DFT results

formula; space group; case; theory; remark; result; experimental value
Sb1 Se4 Ta1; -; two-dimensional (2D) nanosheet; PBE; -; calculated energy gap 0.00 eV; -
Ag1 Cu1 I2; P-4m2, No. 115; -; PBEsol; -; "calculated density 5.952 g/cm^3; mean nearest-neighbour distance 2.636 angstrom; average nearest-neighbor distance around Cu (CN = 4) 2.588 angstrom; average nearest-neighbor distance around Ag (CN = 4) 2.781 angstrom"; -
theta-Al2O3; -; (110)-oriented surface, 8.6 Å thick layer; PBE+D3(BJ); -; conduction band minimum below the vacuum level 3.17 eV; Al2O3 (amorphous): electron affinity = 3 eV
Zr; -; (10-11) film, about 10 Å thick, with Y for the outermost Zr; RPBE+SOC; -; calculated energy gap 0.00 eV; -
CdI2-type HfS2; -; -; r2SCAN; -; directionally averaged hole effective mass (harmonic mean) 0.651 m_0; -
Mo1 S4 W1; P-6m2, No. 187; neutral missing S atom (v_S) (next to 3 Mo), 24-atom cell, μ_i = μ_i(pure element); SevenNet-l3i5 (machine-learned potential); doubtful: it includes the strain energy of another functional's geometry; defect formation enthalpy ΔH_f 2.57 eV; -
Ge1 Mg1 O3; C2/m, No. 12; (001)-oriented surface, 5.7 Å thick layer; PBE; -; conduction band minimum below the vacuum level 4.88 eV; -
As1 Br1 Zr1; P3m1, No. 156; -; HSEsol; -; calculated energy gap 1.98 eV; -
rock-salt PbSe; -; -; SCAN; -; calculated energy gap 0.47 eV; band gap = 0.26 eV (295 K, optical absorption edge)
Mg3SSeTe; Imm2; (100) surface, 10.7 Å film; PBEsol; -; conduction band minimum below the vacuum level 3.46 eV; -
Al1 Se4 V1; I-4, No. 82; neutral Al-on-vanadium antisite (Al_V), (001)-oriented, in-plane biaxial strain of +1.2%, supercell size 30 atoms; LDA; doubtful: the moment doesn't fit the electron count, so bands are partly filled on this k-mesh; "calculated widest band gap in the vicinity of the Fermi level 0.385 eV; calculated gap between the highest occupied and lowest unoccupied levels 0.000 eV"; -
marcasite-type FeSe2; Pnnm, No. 58; (100)-oriented surface, 11.7 Å thick layer; PBE; doubtful; work function Φ 4.46 eV; -